Computed values

tetragonal CoPt₃ (I4/mmm, #139), (1 0 0) facet, thickness t = 5.7 Å | WC (remark: doubtful: it includes the strain energy of another functional's geometry) | specific surface energy 2.59 J m⁻²
tetragonal Au₂CoNiSn₈ (I4/mmm, #139) | DFT-LDA | average DOS within approximately ±0.4 eV of the Fermi level 0.457 states/eV per atom
Ag2H2F5 (Immm), (100) surface, 5.3 Å film | DFT (PBEsol) | specific surface energy 0.35 J m⁻²
BaCu2SnSe4 (Ama2), Ga substituting for Sn, 1 in 4 | HSE06 hybrid DFT | calculated widest band gap in the vicinity of the Fermi level 1.550 eV; vs experimental value: undoped BaCu2SnSe4 (orthorhombic, Ama2): band gap 1.72 eV
trigonal ordered Cd₀.₇₅Zn₀.₂₅S₀.₁₂₅Se₀.₈₇₅ (P3m1, #156) | HISS+SOC | calculated widest band gap in the vicinity of the Fermi level 1.852 eV | calculated HOMO-LUMO gap 1.852 eV
orthorhombic AlAs₂B₂P (Imm2, #44), (1 0 0) facet, thickness t = 7.0 Å | DFT (PBEsol) | CBM depth below vacuum 4.92 eV
L21 Co₂GaMn | HSE06 hybrid DFT | calculated band-gap energy 0.00 eV; vs experimental value: band gap 0 eV (a metal, no gap)
rhombohedral BiGaTe₂ (R3̄m, #166), P_Te, 1 out of 14 | r2SCAN meta-GGA | cell parameter a 4.412 Å | unit-cell edge length c 21.61 Å | mean distance between the dopant and its 6 nearest neighbours 2.802 Å | relative variation of the volume per atom -3.952 %
orthorhombic GdGe₂MnO₇ (Cmme, #67), neutral Gd_Mn, cell size N_atoms = 44 | DFT (PBEsol) | avg. 1NN radial relaxation around the defect (+ outward, − inward) 0.268 Å | largest displacement magnitude among host-lattice atoms 0.288 Å
hexagonal C₂InSnTi₄ (P6̄m2, #187), (112̄0) facet, thickness t = 4.7 Å | DFT (PBEsol) | average DOS within approximately ±0.2 eV of the Fermi level 0.751 states/eV per atom
tetragonal Mg₁₂Sc (I4/mmm, #139) | r2SCAN meta-GGA | average DOS within approximately ±0.4 eV of the Fermi level 0.439 states/eV per atom
Ti5V3Al2N6 (P3m1), Mn substituting for V (site 1 of 3), 16.7% Mn | r2SCAN meta-GGA (remark: doubtful) | near-EF spin polarization 9.01 % | total magnetic moment per cell 4.362 μB | largest single-site spin moment (m_max) 3.833 μB
cubic Ga₂NTa₃ (P4₁32, #213), (0 0 1) facet, thickness t = 7.0 Å | r2SCAN+rVV10 | specific surface energy 2.65 J m⁻²
tetragonal F₅Rb₂Ti (P4/mmm, #123), O_F (2-fold site), 1 out of 20 | r2SCAN meta-GGA | average DOS within approximately ±0.4 eV of the Fermi level 0.231 states/eV per atom | near-EF spin polarization 99.88 % | total magnetic moment per cell 3 μB | largest single-site spin moment (m_max) 0.722 μB
Co5Ge3 (P63/mcm), (10-11) surface, 5.6 Å film | PBEsol+DMFT | maximum dynamically screened moment of a d shell in the paramagnetic state 1.082 μB | highest instantaneous on-site magnetic moment of the d electrons 1.657 μB | mass enhancement m*/m 2.364
cubic CuIrTi₆ (Pm3̄, #200) | DFT-LDA | average DOS within approximately ±0.4 eV of the Fermi level 1.371 states/eV per atom
AgCu4 (P4/mmm), (110) surface, 7.6 Å film | r2SCAN meta-GGA | average DOS within approximately ±0.2 eV of the Fermi level 0.321 states/eV per atom
hexagonal CuRh₃ (P6̄m2, #187), (112̄0) facet, thickness t = 6.7 Å | r2SCAN meta-GGA | calculated band-gap energy 0.00 eV
rhombohedral F₃KSn (R3̄, #148), (101̄1) facet, thickness t = 16.0 Å | DFT-LDA | valence band maximum below the vacuum level 5.18 eV
tetragonal In₂MgPo₄ (I4̄2m, #121) | HISS | calculated direct gap Eg,dir 0.742 eV | harmonic average of the effective mass of holes over crystal directions 0.145 m_0
ilmenite NiO₃Ti (R3̄, #148), La_Ti, 1 out of 8 | r2SCAN+rVV10 (remark: not the ground state) | total magnetic moment per cell 15 μB | largest single-site spin moment (m_max) 1.645 μB
rhombohedral InNi₃Se₂Sn (R3̄m, #166), neutral Sn_In, cell size N_atoms = 28 | HSEsol | average DOS within approximately ±0.4 eV of the Fermi level 0.308 states/eV per atom
chalcopyrite AgAlS2 (I-42d) | HSE06 hybrid DFT | cell parameter a 5.739 Å | unit-cell edge length c 10.38 Å; vs experimental value: a = 5.695, c = 10.26 Å
tetragonal FeLaSn₃ (I4mm, #107), (1 0 0) facet, thickness t = 7.0 Å | PBEsol+DMFT | maximum dynamically screened moment of a d shell in the paramagnetic state 2.109 μB | highest instantaneous on-site magnetic moment of the d electrons 2.444 μB